Computed values

* BaPt4Si6P6 in R-3: r2SCAN+rVV10 net magnetic moment μ 0.00 μB per atom
* AlGe2As in Pmm2: r²SCAN cell volume per atom 22.9 A^3/atom
* MnAlSi in P4/nmm: HSE calculated VBM–CBM gap 2.18 eV
* SrGe3Si4 in P-3m1: r²SCAN cell volume per atom 22.6 A^3/atom
* Sr2MgBi2 in Cmc21, (010)-oriented surface: r2SCAN+rVV10 surface energy γ 0.69 J/m^2
* YCo2Ge in Pnma: r²SCAN crystal density 7.19 g/cm3, formation energy ΔEcp relative to the most competing phases 191 meV/atom, E_coh per atom 4.67 eV atom⁻¹, D(EF) 0.49 per eV per atom
* PF3 in Pna21: BSE on r2SCAN phosphorus K-edge XANES linear dichroic signal 1.00 Mb, Bethe-Salpeter exciton binding energy Eb of the first P 1s absorption peak 6.7 eV
* ScZr4B6C2 in R-3m: r²SCAN formation energy per atom -0.98 eV atom⁻¹
* In2TiS5 in P-1: r2SCAN+rVV10 calculated VBM–CBM gap 0.93 eV
* KNaTaNbO4 in P3m1, temperature: 300: Boltzmann equation in PET-MAD, on a structure that the potential relaxed and DFT didn't Tr(κL)/3 at 300 K (BTE, ML interatomic potential) 23.74 W/(m K), largest principal value of the lattice thermal conductivity tensor at 300 K (machine learning interatomic potential, phonon BTE) 33.40 W/(m K), lattice contribution to the thermal conductivity at 300 K, minimized over direction (Boltzmann equation, ML interatomic potential) 4.41 W/(m K), lattice thermal conductivity anisotropy ratio κ_max/κ_min at 300 K (BTE, machine-learned potential) 7.57, direction-averaged LTC in the isotopically pure limit at 300 K (MLP-based phonon BTE) 24.04 W/(m K), phonon ⟨Γ/ω⟩ at 300 K (MLIP, BTE) 0.83 %
* Zn3InNS3 in R3m: r2SCAN+rVV10 formation energy per atom -0.73 eV atom⁻¹
* KMn4O8 in Cm, element: K: r2SCAN, harmonic 1D u_rms(K) at 298 K (r2SCAN) 0.155 Å
* ThCoGe in Pnma: r²SCAN current spin polarisation (positive for majority spin) 7 %, lowest plasma frequency ωp along any direction 1.13 eV, largest principal plasma frequency 1.57 eV, resistivity × mean free path (ρλ) 91.3 10⁻¹⁶ Ω m², ρλ along the best axis 67.8 10⁻¹⁶ Ω m², ρλ along the worst axis 121.1 10⁻¹⁶ Ω m²
* P2O5 in P321: r²SCAN net magnetic moment μ 0.00 μB per atom
* Th3P4-type Hf3N4: r²SCAN formation energy per atom -1.79 eV atom⁻¹
* Zr2NbC3 in P63/mmc: r²SCAN net magnetic moment μ 0.00 μB per atom
* Cs3Ge in P1, wavelength: 555, thickness: 200: r²SCAN smallest eigenvalue of the plasma frequency tensor 1.45 eV, ratio of the second-largest to the largest principal plasma energy 0.84, transparency bandwidth above the lowest plasmon energy 0.00 eV, reflectance (555 nm) 10 %, localized surface plasmon resonance quality factor −ε1/ε2 at 555 nm 0.00, perceptual lightness L* 39
* AgCdZn2 in Cmcm: r²SCAN crystal density 8.80 g/cm3, formation energy ΔEcp relative to the most competing phases 46 meV/atom, E_coh per atom 1.72 eV atom⁻¹, D(EF) 0.22 per eV per atom
* AlAs in P63mc: r²SCAN crystal density 3.70 g/cm3, formation energy ΔEcp relative to the most competing phases -624 meV/atom, E_coh per atom 3.85 eV atom⁻¹ [expt.: AlAs (F-43m): density 3.73 g/cm³ (300 K), cohesive energy 3.82 eV per atom (with the zero-point energy taken out)]
* PdBi2 in I4/mcm, spin-orbit: if heavy: Eliashberg theory (on r2SCAN's linear response, with PBEsol's spin-orbit correction) clean-limit coherence length (r2SCAN, with any SOC correction) 76 nm, r2SCAN pairing gap variation over the Fermi surface, with spin-orbit correction if any 36 %, λ⟨ω²⟩ (r2SCAN, with any SOC correction) 53 meV²
* Ti2Tc2C3 in C2/m, (101)-oriented surface: r²SCAN surface energy γ 2.09 J/m^2
* ScSnS3 in R-3: r2SCAN+rVV10 net magnetic moment μ 0.00 μB per atom
* Co7Ni8Ga in Cmmm, (041)-oriented surface: r²SCAN workfunction 4.91 eV
* Lu3VO7 in C2/m: r²SCAN net magnetic moment μ 0.00 μB per atom
* Na2BaO in P4/nmm: r²SCAN formation energy per atom -1.36 eV atom⁻¹
* Li3Zr3TiNi4In3Pb in R3m, temperature: 300, bands: hse06, carriers: electrons, doping: 19: AMSET without the carriers' screening of phonons (r2SCAN's bands fitted to HSE06's, with spin-orbit coupling) n-type Seebeck coefficient S (10¹⁹ cm⁻³, 300 K, AMSET) -291 uV/K, peak n-type thermoelectric power factor S²σ at 300 K from AMSET 47.0 μW/(cm K²), peak n-type thermoelectric power factor S²σ at 300 K along the most favorable axis, from AMSET 49.3 μW/(cm K²), AMSET peak σS² along the most favourable axis divided by σS² along the least favourable axis at equal n-type doping and 300 K 1.1, maximum n-type thermoelectric figure of merit at 300 K for an assumed κL 0.47
* Nb10C7 in C2/m: r²SCAN net magnetic moment μ 0.00 μB per atom
* Al3SiP2ON7 in Pm: r²SCAN formation energy per atom -1.31 eV atom⁻¹
* SrPb4Se5 in I4/m: r2SCAN+rVV10 bulk modulus B0 53 GPa
* Li15MgCu8Sn8 in F-43m: r2SCAN, from the optical spectrum intraband plasma energy ħω_p 6.30 eV
* Ra2BiO4 in I4/mmm, (110)-oriented surface: r²SCAN IP 4.51 eV
* CuZnS2 in I-42d: r²SCAN cell volume per atom 18.4 A^3/atom